compound & space group & case & theory & remark & result & lab value \\
\hline
cadmium germanium diphosphide chalcopyrite & - & ε$_{biax}$ = +1% in the (001) plane, all other strains zero & PBEsol & - & lowest q = 0 optical phonon frequency ν$_{opt}$ (minus sign if imaginary) 61.88 cm^-1 & - \\
YSi2 & P6/mmm & +3.6% uniaxial strain along [1-100] & SevenNet-0 (machine-learned potential) & - & lowest q = 0 optical phonon frequency ν$_{opt}$ (minus sign if imaginary) -44.85 cm^-1 & - \\
rhombohedral Ge$_5$SSe$_2$Te$_2$ & R3m & - & PET-OMAD-S (machine-learned potential) & - & lowest q = 0 optical phonon frequency ν$_{opt}$ (minus sign if imaginary) 40.94 cm^-1 & - \\
tetragonal Nb$_6$MoZn & I4/mmm & - & HSE06 & - & lowest q = 0 optical phonon frequency ν$_{opt}$ (minus sign if imaginary) 96.26 cm^-1 & - \\
trigonal SrPtSeO$_6$ & P312 & using the SrPtWO$_6$ cell parameters & r2SCAN & - & lowest q = 0 optical phonon frequency ν$_{opt}$ (minus sign if imaginary) 114.2 cm^-1; average high-frequency dielectric constant 4.556; direction-averaged n(0) 2.135; birefringence (n$_e$ − n$_o$) -0.556 & - \\
cubic chromium ditelluride & Pa-3 & - & PBEsol & - & lowest q = 0 optical phonon frequency ν$_{opt}$ (minus sign if imaginary) 61.56 cm^-1 & - \\
Cs5AuO2Te & P4/mmm & - & r2SCAN & - & lowest q = 0 optical phonon frequency ν$_{opt}$ (minus sign if imaginary) 33.44 cm^-1; average κ$_L$ at 300 K 0.566 W m⁻¹ K⁻¹; κ$_L$ (⊥ c, 300 K) 0.549 W m⁻¹ K⁻¹; c-axis phonon thermal conductivity κ$_{ph}$ at T = 300 K 0.599 W m⁻¹ K⁻¹; directionally averaged lattice thermal conductivity at 300 K without isotope scattering 0.566 W m⁻¹ K⁻¹ & - \\
9R-zinc monosulfide & - & - & r2SCAN & - & lowest q = 0 optical phonon frequency ν$_{opt}$ (minus sign if imaginary) 66.00 cm^-1; average high-frequency dielectric constant 5.398; direction-averaged n(0) 2.323; birefringence (n$_e$ − n$_o$) 0.016 & ZnS (F-43m): electronic permittivity 5.13; ZnS (phase not stated): refractive index 2.37 (bulk value); ZnS (wurtzite, P63mc): size of the birefringence 0.004 (single crystal, at 1400 nm) \\
In3AlP3As & R3m & - & r2SCAN & - & lowest q = 0 optical phonon frequency ν$_{opt}$ (minus sign if imaginary) 41.33 cm^-1 & - \\
tetragonal Ba$_3$BeN$_2$Se & P4/mmm & - & r2SCAN & - & lowest q = 0 optical phonon frequency ν$_{opt}$ (minus sign if imaginary) -124.2 cm^-1 & - \\
triclinic Mg$_2$Zn$_4$Se$_4$STe & P1 & - & r2SCAN & - & lowest q = 0 optical phonon frequency ν$_{opt}$ (minus sign if imaginary) 56.47 cm^-1; average high-frequency dielectric constant 5.660; direction-averaged n(0) 2.379 & - \\
In4BiSb2Se & I-42m & - & LDA & - & lowest q = 0 optical phonon frequency ν$_{opt}$ (minus sign if imaginary) 31.85 cm^-1 & - \\
rhombohedral Cd$_2$Mg$_2$SeTe$_3$ & R3m & - & PET-OMAD-S (machine-learned potential) & - & lowest q = 0 optical phonon frequency ν$_{opt}$ (minus sign if imaginary) 23.26 cm^-1; average κ$_L$ at 300 K 4.301 W m⁻¹ K⁻¹; κ$_L$ (⊥ c, 300 K) 4.810 W m⁻¹ K⁻¹; directionally averaged lattice thermal conductivity at 300 K without isotope scattering 4.386 W m⁻¹ K⁻¹ & - \\
cubic Pt$_3$Al & Fm-3m & using the Cu$_3$Al cell parameters & HSE06 & - & lowest q = 0 optical phonon frequency ν$_{opt}$ (minus sign if imaginary) 146.7 cm^-1 & - \\
Pt2RhAl & P4/mmm & - & MACE-MPA-0 (machine-learned potential) & - & lowest q = 0 optical phonon frequency ν$_{opt}$ (minus sign if imaginary) 88.82 cm^-1 & - \\
orthorhombic CH$_3$Cl & Cmc2$_1$ & pressure: 1.5 GPa & HSE06+D3 & - & lowest q = 0 optical phonon frequency ν$_{opt}$ (minus sign if imaginary) 81.31 cm^-1 & - \\
orthorhombic cobalt monosilicide & Pnma & +2.4% biaxial strain parallel to (001) & PBEsol & - & lowest q = 0 optical phonon frequency ν$_{opt}$ (minus sign if imaginary) 147.4 cm^-1 & - \\
Nb2O2IBr3 & P1 & - & r²SCAN+D3(BJ) & - & lowest q = 0 optical phonon frequency ν$_{opt}$ (minus sign if imaginary) 63.30 cm^-1 & - \\
tetragonal zinc carbodiimide & I-42d & - & PBEsol & - & lowest q = 0 optical phonon frequency ν$_{opt}$ (minus sign if imaginary) 56.09 cm^-1 & - \\
tetragonal MgTaCo$_2$ & P4/mmm & +0.8% biaxial strain parallel to (001) & r2SCAN & - & lowest q = 0 optical phonon frequency ν$_{opt}$ (minus sign if imaginary) 149.4 cm^-1 & - \\
orthorhombic SrCaAuAl & Amm2 & - & PBEsol & - & lowest q = 0 optical phonon frequency ν$_{opt}$ (minus sign if imaginary) 81.23 cm^-1; λ$_e$-ph 0.489; conduction-electron mean free path at 300 K 4.722 nm & - \\
tetragonal Zr$_3$RuZn$_2$ & P4/mmm & - & r2SCAN & - & lowest q = 0 optical phonon frequency ν$_{opt}$ (minus sign if imaginary) 85.03 cm^-1 & - \\
tetragonal Co$_2$PtNi & I4/mmm & - & PBEsol & - & lowest q = 0 optical phonon frequency ν$_{opt}$ (minus sign if imaginary) 161.7 cm^-1 & - \\
CaSnSe3 & Pnma & - & r²SCAN+D3(BJ) & - & lowest q = 0 optical phonon frequency ν$_{opt}$ (minus sign if imaginary) -44.87 cm^-1 & - \\
tetragonal RuSn$_2$ & I4/mcm & -0.8% biaxial strain parallel to (100) & PBEsol & - & lowest q = 0 optical phonon frequency ν$_{opt}$ (minus sign if imaginary) 71.21 cm^-1 & - \\
orthorhombic Ga$_3$AlPAs$_3$ & Amm2 & +0.75% biaxial strain parallel to (001) & HSE06 & - & lowest q = 0 optical phonon frequency ν$_{opt}$ (minus sign if imaginary) 66.80 cm^-1 & - \\
ZrZn5Ga & P4/mmm & - & SevenNet-0 (machine-learned potential) & doubtful: it relaxed to a cell whose proportions differ from the given one's by over 8% & lowest q = 0 optical phonon frequency ν$_{opt}$ (minus sign if imaginary) 50.38 cm^-1 & - \\
CsTlBa2Br6 & R3 & - & PBEsol & - & lowest q = 0 optical phonon frequency ν$_{opt}$ (minus sign if imaginary) 31.17 cm^-1; average high-frequency dielectric constant 3.083; direction-averaged n(0) 1.756; birefringence (n$_e$ − n$_o$) -0.024 & - \\
trigonal CuLuSe$_2$ & P3m1 & - & HSEsol & - & lowest q = 0 optical phonon frequency ν$_{opt}$ (minus sign if imaginary) 44.57 cm^-1 & - \\
tetragonal ZnGa$_2$SiAs$_4$ & I-42m & -2% biaxial strain parallel to (100) & r2SCAN & - & lowest q = 0 optical phonon frequency ν$_{opt}$ (minus sign if imaginary) 79.43 cm^-1 & - \\
orthorhombic SrTiSi$_2$O$_7$ & Cmcm & +1.5% axial strain in the [001] direction & r²SCAN+D3(BJ)-ATM & - & lowest q = 0 optical phonon frequency ν$_{opt}$ (minus sign if imaginary) 75.11 cm^-1; average high-frequency dielectric constant 3.092; direction-averaged n(0) 1.758 & - \\
trigonal Fr$_6$Te$_2$SeS & P3 & - & PBEsol & - & lowest q = 0 optical phonon frequency ν$_{opt}$ (minus sign if imaginary) 33.00 cm^-1 & - \\